At the GW (G0W0@PBE) level, tetragonal ordered Hf0.5Ti0.5O2 in P-4m2 (pressure: 12 GPa) shows a theoretical direct gap Eg,dir of 4.120 eV.
At the PET-MAD-S 1.6 (machine-learned potential) level, trigonal GaBP2 in P3m1 shows a formation energy of -0.23 eV/atom.
According to AM05, orthorhombic LiTa2O5 in Cmcm has a V/N of 14.2 Å³ per atom.
In experiments on unstrained GaSb (zinc blende, F-43m), the highest zone-centre phonon is 225.6 cm⁻¹ (Raman scattering). According to DFT (LDA), GaSb-I (under uniaxial strain of +3% in the [111] direction, other dimensions fixed) (remark: without LO-TO splitting) has an ω_max(Γ) of 223 cm^-1.
At the DFT (PBE) level, ThCr2Si2-type LaPd2As2 ((001) plane strained biaxially by -2%) shows a mean density of states in a window of roughly ±0.2 eV centred on EF of 0.310 states/eV per atom, a total energy per atom referenced to zero strain of 5.329 meV per atom and an average in-plane stress (σxx + σyy)/2 (tensile > 0) of -2.089 GPa.
According to DFT (PBE), double perovskite Ba2YNbO6 ((110) plane strained biaxially by +1.5%) has a total energy per atom referenced to zero strain of 4.924 meV per atom and an average in-plane stress (σxx + σyy)/2 (tensile > 0) of 3.535 GPa.
According to DFT (r2SCAN), hexagonal ordered Pd2Ge0.5Si0.5 in P-6m2 has a V/N of 14.5 Å³ per atom.
According to DFT (PBE), trigonal GaAlNP in P3m1 (ε_[11-20] = -2%, uniaxial) (remark: doubtful: the cell isn't fully relaxed) has a theoretical energy gap of 0.00 eV.
According to rev-vdW-DF2, ReNbTe4 in P3m1 has a mean density of states in a window of roughly ±0.2 eV centred on EF of 0.741 states/eV per atom, a spin polarisation of the electronic states near the Fermi level of 30.39 % and a largest local spin magnetic moment μ_spin of 0.794 μB.
According to Stillinger-Weber (force field), rhombohedral Hg7S5Se2 in R3m has a modulus of rigidity (Hill average) of 22.44 GPa, a Hill Young's modulus EH of 60.20 GPa, an elastic constant C11 of 96.25 GPa, an elastic constant C12 of 48.65 GPa, an elastic constant C13 of 44.89 GPa and an elastic constant C33 of 99.15 GPa.
When unstrained MgCr2O4 (I41/amd) is measured, a = 5.896, c = 8.321 Å (10 K, high-resolution neutron powder diffraction). When unstrained MgCr2O4 (spinel, Fd-3m) is measured, the density is 4.414 g/cm³ (calculated from cell). At the DFT (r2SCAN) level, MgCr2O4 in I41/amd (+2% biaxial strain in the (001) plane) shows a lattice parameter a of 6.044 angstrom, a lattice parameter c of 8.033 angstrom, a ρ of 4.353 g/cm³, an average nearest-neighbor distance ⟨dNN⟩ of 1.983 angstrom, a shortest bond length from Mg to its first coordination sphere of 1.977 angstrom and a longest Mg bond length in the first coordination shell of 1.977 angstrom.
According to DFT (PBE), tetragonal Fe2Ni in I4/mmm ((001) plane strained biaxially by +0.8%) has a lattice parameter a of 2.509 angstrom, a lattice parameter c of 11.01 angstrom, a ρ of 8.167 g/cm³, an average nearest-neighbor distance ⟨dNN⟩ of 2.509 angstrom, a shortest bond length from Fe to its first coordination sphere of 2.509 angstrom and a longest Fe bond length in the first coordination shell of 2.616 angstrom.
When ZnTe (zincblende, F-43m) is measured, the bulk modulus is 51 GPa. According to revPBE, hexagonal ZnTe in P6_3mc has a K0 of 40 GPa.
Measurements on CuRhO2 (R-3m) find a = 3.075, c = 17.165 Å (diffraction). According to DFT (PBEsol), delafossite CuRhO2 has a lattice parameter a of 3.071 angstrom, a lattice parameter c of 16.95 angstrom, a ρ of 7.143 g/cm³ and an average nearest-neighbor distance ⟨dNN⟩ of 1.879 angstrom.
At the PET-OMat-S (machine-learned potential) level, Ag5NiSn2 in Pm shows a formation energy of 0.02 eV/atom.
According to DFT (PBE), tetragonal TaNb2W4Al in P4/mmm has an elastic constant C33 of 294.5 GPa, an elastic constant C44 of 75.68 GPa, a Poisson's ratio νH in the Hill approximation of 0.351, a longitudinal sound velocity vl (polycrystalline) of 4.766 km/s, a transverse sound velocity vt of the polycrystalline aggregate of 2.284 km/s and a θD from elastic constants of 298.7 K.
According to DFT (PBEsol), orthorhombic CoAl2 in Fddd has a ρ of 4.592 g/cm³, an average nearest-neighbor distance ⟨dNN⟩ of 2.414 angstrom, a lattice parameter a of 4.688 angstrom, a lattice constant b of 8.678 angstrom, a lattice parameter c of 16.05 angstrom and an Al-site bond length averaged over the 4 nearest neighbours of 2.454 angstrom.
According to MACE-MPA-0+D3(BJ) (machine-learned potential), InGaPAs in Cm has a formation energy of -0.24 eV/atom.
At the PET-OMat-S (machine-learned potential) level, monoclinic VCo2NiSi2 in P2_1/m (ε_[001] = -1%, uniaxial) shows a total energy per atom referenced to zero strain of 0.824 meV per atom and a uniaxial stress σ (positive in tension) of -2.228 GPa.
At the DFT (PBE) level, Nb2TiVO8 in Cm (-2.4% biaxial strain in the (001) plane) shows a magnetization M of 0.17 μB per atom.
At the DFT (PBE) level, hexagonal Zr3P2S3 in P-62m (under uniaxial strain of -1.5% in the [0001] direction, other dimensions fixed) shows a mean density of states in a window of roughly ±0.2 eV centred on EF of 0.190 states/eV per atom, a total energy per atom referenced to zero strain of 2.016 meV per atom and a uniaxial stress σ (positive in tension) of -2.081 GPa.
In the lab, CrNiAs (P-62m) shows a saturation moment per atom of 0.3713 μB (powder, 4.2 K, SQUID magnetometry). At the LAK level, hexagonal CrNiAs in P-62m shows a magnetization M of 1.05 μB per atom.
According to PBE+D3(BJ), trigonal VPtSSe3 in P3m1 ((0001) plane strained biaxially by -0.8%) has a V/N of 19.1 Å³ per atom.
According to DFT (PBEsol), rhombohedral ordered Ga0.6In0.4N in R-3m has a V/N of 10.7 Å³ per atom.
At the PET-OMat-S (machine-learned potential) level, tetragonal HfSeN2S in I-4m2 shows a V/N of 15.9 Å³ per atom.
According to PBEsol+D3, rhombohedral BiAsSe2Te in R3m (in the unit cell of BiSbSe2Te) has a theoretical energy gap of 0.22 eV.
According to PET-OMat-S (machine-learned potential), monoclinic ZrO2 in P21/c (-0.5% biaxial strain in the (010) plane) has a total energy per atom referenced to zero strain of 0.468 meV per atom and an average in-plane stress (σxx + σyy)/2 (tensile > 0) of -1.180 GPa.
According to CHGNet 0.3.0 (machine-learned potential), tetragonal Be12Ta in I4/mmm ((100) plane strained biaxially by +3%) has a V/N of 9.0 Å³ per atom.
In the lab, unstrained SiC (3C, F-43m) shows a band gap of 2.4 eV (300 K). At the HSE06@PBE level, 3C-SiC in F-43m (-2% biaxial strain in the (111) plane) shows a theoretical energy gap of 2.14 eV.
At the DFT (PBEsol) level, tetragonal PtBi4 in P4/nbm shows a theoretical energy gap of 0.00 eV.
According to HSE06@PBE, trigonal ordered Ga0.625Al0.375Se in P3m1 has a theoretical energy gap of 1.72 eV.
At the WC level, Pb2ZrTiO6 in P4/mmm (remark: doubtful) shows an average electron effective mass of 0.78 mₑ.